Simulation summary

According to SOGGA, cubic MnCo$_{2}$Sn [No. 225] has a ΔE$_{f}$ of -0.16 eV/atom. In the lab, MnCo2Sn (Fm-3m) shows a formation enthalpy of -62.41 kJ/mol (powder, 298 K, high-temperature direct synthesis calorimetry).
At the DFT (r2SCAN) level, tetragonal La$_{2}$Pd$_{4}$Sb$_{2}$AsP [No. 115] (periodic 1/1 multilayer) shows a ΔE$_{f}$ of -1.02 eV/atom.
At the DFT (r2SCAN) level, Mg2PdAl [P63/mmc] shows a ΔE$_{f}$ of -0.51 eV/atom.
At the DFT (r2SCAN) level, orthorhombic Zr$_{3}$SiC [No. 63] shows a ΔE$_{f}$ of -0.92 eV/atom.
At the DFT (r2SCAN) level, tetragonal Ir$_{2}$Co$_{2}$SiGe [No. 129] (periodic 2/2 multilayer) shows a ΔE$_{f}$ of -0.22 eV/atom.
According to hybrid DFT (HSE06), tetragonal SrGeN [No. 129] has a ΔE$_{f}$ of -0.52 eV/atom.
At the PET-OMat-S (machine-learned potential) level, tetragonal Ir$_{2}$CoNi [No. 119] shows a ΔE$_{f}$ of -0.01 eV/atom.
According to SCAN, orthorhombic Sr$_{2}$SiGeO$_{6}$ [No. 51] (periodic 2/2 multilayer) (remark: doubtful: it includes the strain energy of another functional's geometry) has a ΔE$_{f}$ of -2.78 eV/atom.
At the rev-vdW-DF2 level, rhombohedral NbVSe$_{4}$ [No. 160] (periodic 2/2 multilayer) shows a ΔE$_{f}$ of -0.79 eV/atom.
According to AM05, tetragonal PdPtSi [No. 129] (remark: doubtful: it includes the strain energy of another functional's geometry) has a ΔE$_{f}$ of -0.70 eV/atom.
At the DFT (r2SCAN) level, rhombohedral Hf$_{2}$InN [No. 166] shows a ΔE$_{f}$ of -1.14 eV/atom.
According to MS0, HfTiZnN [P2/c] (2 + 2 superlattice) (remark: doubtful: it includes the strain energy of another functional's geometry) has a ΔE$_{f}$ of -1.03 eV/atom.
According to hybrid DFT (HSE06), cubic AuSn$_{2}$ [No. 225] (remark: doubtful: it includes the strain energy of another functional's geometry) has a ΔE$_{f}$ of -0.04 eV/atom. In experiments on AuSn2 (ε, orthorhombic, Pbca), the formation enthalpy is -42.5 kJ/mol.
According to revTPSS, tetragonal HfMn$_{2}$P$_{2}$ [No. 139] (remark: doubtful: it includes the strain energy of another functional's geometry) has a ΔE$_{f}$ of -0.86 eV/atom.
At the DFT (r2SCAN) level, Y3Ru2Cd [P4/mmm] shows a ΔE$_{f}$ of -0.41 eV/atom.
At the rev-vdW-DF2 level, LuScH2Br4 [P-6m2] (1 + 1 superlattice) shows a ΔE$_{f}$ of -1.61 eV/atom.
At the SevenNet-l3i5+D3(BJ) (machine-learned potential) level, trigonal Cd$_{2}$Hg$_{2}$SeTe$_{3}$ [No. 156] (periodic 4/4 multilayer) shows a ΔE$_{f}$ of -0.25 eV/atom.
According to DFT-PBEsol, SmSc2Pd3 [P4/mmm, No. 123] has a ΔE$_{f}$ of -0.82 eV/atom.
According to rSCAN, tetragonal Ba$_{2}$MoWO$_{8}$ [No. 82] (periodic 1/1 multilayer) (remark: doubtful: it includes the strain energy of another functional's geometry) has a ΔE$_{f}$ of -2.84 eV/atom.
According to PET-OMat-S (machine-learned potential), FeRuN4 [P21212] (2 + 2 superlattice) has a ΔE$_{f}$ of 0.20 eV/atom.
At the DFT (r2SCAN) level, tetragonal MgZnC [No. 129] (periodic 1/1 multilayer) shows a ΔE$_{f}$ of 0.34 eV/atom.
According to SevenNet-0 (machine-learned potential), monoclinic LaFeC$_{2}$ [No. 9] has a ΔE$_{f}$ of -0.30 eV/atom.
At the PET-OMat-S (machine-learned potential) level, tetragonal ZrTiAl$_{6}$ [No. 107] (periodic 1/1 multilayer) shows a ΔE$_{f}$ of -0.43 eV/atom.
At the DFT-PBEsol level, β-PdCu shows a ΔE$_{f}$ of -0.11 eV/atom. Measurements on PdCu (Pm-3m) find a formation enthalpy of -25.3 kJ/mol.